We ran PW91 on Sc5In2N7 in C2/m (C2/m order with 33% unlike pairs) (remark: doubtful: it includes the strain energy of another functional's geometry) and found that its ΔE relative to the C2/m ordered structure (38% unlike pairs) is 0.245 meV atom⁻¹.
We ran SevenNet-l3i5 (machine-learned potential) on RuNiAl3 in I4mm and found that its second-order elastic constant C44 is 45.27 GPa, its Poisson's ratio νH in the Hill approximation is 0.368, its vL (polycrystal) is 5.758 km/s, its transverse sound velocity vt of the polycrystalline aggregate is 2.628 km/s and its Debye temperature from elastic constants is 371.5 K.
When PbCd4Se5 in Imm2 (+1.5% isotropic strain within the (010) plane) is calculated with PBE, the maximum first-shell bond length around selenium is 3.003 Å and the strain perpendicular to the (010) plane is -1.645 %.
Experimentally, WO3 (P21/c) has a volume of 13.24 Å³/atom (diffraction). We ran PBE on WO3 in Pm-3m and found that its atomic volume is 13.8 Å^3/atom.
When Na2Mg2CS in P4mm (+1.5% isotropic strain within the (001) plane) is calculated with r2SCAN, the me* is 0.21 mₑ.
When ordered W0.6Mo0.4 in Fmmm (-1% isotropic strain within the (001) plane) is calculated with PBEsol, the atomic volume is 15.4 Å^3/atom.
We ran r2SCAN on MoGa2 in P6_3/mmc and found that its density ρ is 7.861 g/cm^3, its mean distance to the closest neighbouring atom is 2.515 Å, its length of lattice vector a is 3.901 Å, its cell length c is 15.10 Å and its average Ga-site bond length (3 nearest neighbors) is 2.399 Å.
When MnNF in Pmn2_1 is calculated with PBEsol, the average DOS within approximately ±0.4 eV of the Fermi level is 0.539 states/eV per atom, the spin polarization around the Fermi energy is -33.27 % and the maximum local spin moment is 2.917 Bohr magnetons.
When ordered Sn0.2Si0.8C in Cm is calculated with r2SCAN, the atomic volume is 11.3 Å^3/atom.
We ran PBE+D3(BJ) on beta-GaS in P6_3/mmc (-1.5% isotropic strain within the (0001) plane) and found that its frequency of the lowest Γ-point optical mode (negative values denote imaginary frequencies) is 25.54 cm-1.
When ordered Si1.5Ge0.5C in P6_3mc is calculated with PBEsol, the average DOS within approximately ±0.4 eV of the Fermi level is 0.252 states/eV per atom.
We ran LDA on ordered CsCl0.5I0.5 in R-3m and found that its frequency of the lowest Γ-point optical mode (negative values denote imaginary frequencies) is 52.90 cm-1, its ⟨ε∞⟩ is 2.902, its directionally averaged long-wavelength refractive index is 1.703 and its refractive index difference ne − no is 0.000.
When Si2CGe in P3m1 is calculated with PET-OMat-S (machine-learned potential), the frequency of the lowest Γ-point optical mode (negative values denote imaginary frequencies) is 136.2 cm-1.
We ran PBE on ScPb2TaO6 in Amm2 (under biaxial strain of +4.5% in the (100) plane, other dimensions fixed) and found that its calculated smallest direct gap is 2.964 eV.
We ran PBE on Cd3S2Se in P3m1 (-1% isotropic strain within the (0001) plane) and found that its total energy per atom referenced to zero strain is 1.779 meV atom⁻¹ and its direction-averaged in-plane stress σip (positive for tension) is -0.895 GPa.
We ran RPBE on Nb3V2N5 in C2/m (remark: not the ground state; doubtful: it includes the strain energy of another functional's geometry) and found that its formation energy from the elements is -1.01 eV/atom.
We ran PET-OMAD-S (machine-learned potential) on LiRuZn2 in Fm-3m and found that its arithmetic mean of the Voigt and Reuss shear moduli is 42.39 GPa, its modulus of elasticity (Hill average) is 113.8 GPa, its second-order elastic constant C11 is 139.8 GPa, its second-order elastic constant C12 is 111.0 GPa, its second-order elastic constant C44 is 83.92 GPa and its Poisson's ratio νH in the Hill approximation is 0.343.
When GaAlB2N4 in P3m1 is calculated with PBEsol, the transverse sound velocity vt of the polycrystalline aggregate is 5.690 km/s and the Debye temperature from elastic constants is 927.4 K.
When ZnN4H8Br2 in C2/m (-1% biaxial strain in the (001) plane) is calculated with r2SCAN, the total energy per atom referenced to zero strain is 0.510 meV atom⁻¹ and the direction-averaged in-plane stress σip (positive for tension) is -0.535 GPa.
When ordered Na0.5Li0.5GaTe2 in P-42c is calculated with PW91, the reciprocal of the direction-averaged inverse hole effective mass is 0.408 mₑ.
When ordered ReS0.5Se1.5 in P-3m1 is calculated with PBE (remark: doubtful: it includes the strain energy of another functional's geometry), the formation energy from the elements is -0.11 eV/atom.
Experiment gives unstrained La2TiO5 (Pnma) a volume of 15.47 Å³/atom (diffraction). When orthorhombic La2TiO5 (-1% isotropic strain within the (010) plane) is calculated with SevenNet-0 (machine-learned potential), the atomic volume is 15.6 Å^3/atom.
Experiment gives Rb (Im-3m) a band gap of 0 eV (a metal, no gap). We ran PBEsol+SOC on Rb in Im-3m and found that its calculated band gap is 0.00 eV.
When ZnSnO2 in Pm (-0.75% isotropic strain within the (001) plane) is calculated with SevenNet-0 (machine-learned potential), the atomic volume is 15.6 Å^3/atom.